Compound  Space group  Case  Method  V/N [Å3/atom]  observed
beta-HgS  -  +1% biaxial strain in the (001) plane  optPBE-vdW  28  unstrained HgS (F-43m): volume = 25.05 Å³/atom (diffraction)
titanium molybdenum silicide (TiMo5Si4)  P4/mmm, #123  -  DFT (r2SCAN)  14  -